Calculated properties

DFT-r2SCAN gives Mg4TlSb3 in P4/mmm a net magnetic moment μ of 0.00 μB per atom. DFT-r2SCAN predicts that NiYLiSi in F-43m has a net magnetic moment μ of 0.00 μB per atom. r2SCAN+D4 gives Lu2Ge2As2Se3 in P-3m1 a net magnetic moment μ of 0.00 μB per atom. DFT-r2SCAN predicts that Ce3Si5 in P-62m (remark: the magnetic order is undecided) has a net magnetic moment μ of 0.38 μB per atom. DFT-r2SCAN predicts that NiTa2P in Amm2 has a net magnetic moment μ of 0.00 μB per atom. DFT-PBEsol gives V4ZrAs2 in P4_2/mnm a net magnetic moment μ of 0.00 μB per atom. DFT-r2SCAN gives TiEu2BaO5 in Immm a net magnetic moment μ of 1.56 μB per atom. r2SCAN+rVV10 gives EuCuAs in P63/mmc a net magnetic moment μ of 2.33 μB per atom. As measured, EuCuAs (P63/mmc) has a saturation moment per atom of 2.333 μB (hexagonal Ni2In-type, single crystal, in a saturating field, 2 K, vibrating sample magnetometry). r2SCAN+U+rVV10 predicts that CoMoO6H6 in P2_1 has a net magnetic moment μ of 0.00 μB per atom. r2SCAN+rVV10 gives Sb2TeSe2 in P21/m a net magnetic moment μ of 0.00 μB per atom. DFT-r2SCAN gives Mn2CaP2 in I4/mmm a net magnetic moment μ of 0.00 μB per atom. DFT-r2SCAN predicts that ZnMnTi2O6 in R3 has a net magnetic moment μ of 0.00 μB per atom. r2SCAN+rVV10 gives BiBr in C2/m a net magnetic moment μ of 0.00 μB per atom. DFT-r2SCAN predicts that RuK2Br6 in P2_1/c (remark: the magnetic order is undecided) has a net magnetic moment μ of 0.22 μB per atom. r2SCAN+rVV10 gives Bi8B27O36F9 in P1 a net magnetic moment μ of 0.00 μB per atom. DFT-PBE predicts that Na3AlH4I2 in Cmcm has a net magnetic moment μ of 0.00 μB per atom. r2SCAN+rVV10 gives BeCuS2 in I-42d (remark: the magnetic order is undecided) a net magnetic moment μ of 0.10 μB per atom. r2SCAN+rVV10 gives LaI3 in Cmcm a net magnetic moment μ of 0.00 μB per atom. DFT-r2SCAN predicts that CuNa2SiO4 in P4_2/m has a net magnetic moment μ of 0.12 μB per atom. r2SCAN+U gives V4LiOF7 in P4mm a net magnetic moment μ of 0.00 μB per atom. DFT-PBE gives TiVMn3 in P4/nmm a net magnetic moment μ of 0.08 μB per atom. DFT-r2SCAN predicts that ScCN2Cl in Cmmm has a net magnetic moment μ of 0.00 μB per atom. DFT-r2SCAN predicts that Ba2LuBeO6B in Cm has a net magnetic moment μ of 0.00 μB per atom. DFT-PBE predicts that CuGe4P3 in Amm2 has a net magnetic moment μ of 0.00 μB per atom. r2SCAN+U gives PbMnF6 in R-3m a net magnetic moment μ of 0.00 μB per atom. DFT-r2SCAN predicts that PdRb2I5 in C2/m has a net magnetic moment μ of 0.00 μB per atom. DFT-PBE gives double perovskite WFeCa2O6 a net magnetic moment μ of 0.40 μB per atom. DFT-r2SCAN gives NbBO4 in I4_1/a a net magnetic moment μ of 0.00 μB per atom. DFT-r2SCAN predicts that Ir5Os2Hf4Si6 in I4/mmm has a net magnetic moment μ of 0.00 μB per atom. DFT-PBE predicts that orthorhombic Cu2BaSe2 has a net magnetic moment μ of 0.00 μB per atom. DFT-r2SCAN gives AlPO4·H2O in P1 a net magnetic moment μ of 0.00 μB per atom. DFT-r2SCAN predicts that In4Zr in Cmcm has a net magnetic moment μ of 0.00 μB per atom.